Pb$_3$Si$_3$C$_2$ (P3m1) by LDA -> formation energy 0.33 eV/atom
Ba$_2$ZrTiO$_6$ (P4/mmm), on the lattice of Sr2ZrTiO6 by SevenNet-0 (machine-learned potential) -> lowest ω$_{opt}$(Γ) (< 0 if imaginary) -270.3 1/cm
orthorhombic LaScO3 (Pnma), +4.5% uniaxial strain along [100] by PBE -> calculated minimum direct band gap 4.042 eV [expt.: unstrained LaScO3 (Pnma): band gap = 6.0 eV (onset of optical conductivity)]
Pt$_4$S$_3$Se$_3$Te$_2$ (Pm) by PBE+D3(BJ) -> mean atomic volume 20.6 Å³ per atom
ZnSe (P6$_3$/mmc) by rSCAN (remark: doubtful: it includes the strain energy of another functional's geometry) -> energy relative to zinc blende 350.3 meV per atom
Pd3Ag2Cu7 (P-4m2) by PBEsol -> calculated band gap E$_g$ 0.00 eV
MnFePt$_3$Ni$_3$ (Pmm2) by revPBE -> magnetic moment per atom 1.22 μB per atom
Ni$_2$GeSi (Pmn2$_1$), +3% biaxial strain in the (001) plane, other dimensions held by PBEsol -> average nearest-neighbor distance ⟨d$_{NN}$⟩ 2.329 Å, shortest Si–neighbor distance in the first coordination shell 2.283 Å, longest Si bond length in the first coordination shell 2.431 Å